Simulation summary

Within r2SCAN+rVV10, wurtzite AlN is found to have an atomic volume of 10.4 Å^3/atom. In the lab, AlN (P63mc) shows a volume of 10.43 Å³/atom (diffraction). Sn2TeI2 (space group R-3m, no. 166) was studied in HSE06+D3, where its atomic volume equals 35.5 Å^3/atom. ZnIn2SnO6 (space group Ibca, no. 73) was studied in hybrid DFT (HSE06), where its atomic volume equals 12.3 Å^3/atom. Ba3Pt2Zn3 (space group Cmcm, no. 63) was studied in DFT (r2SCAN), where its atomic volume equals 28.3 Å^3/atom.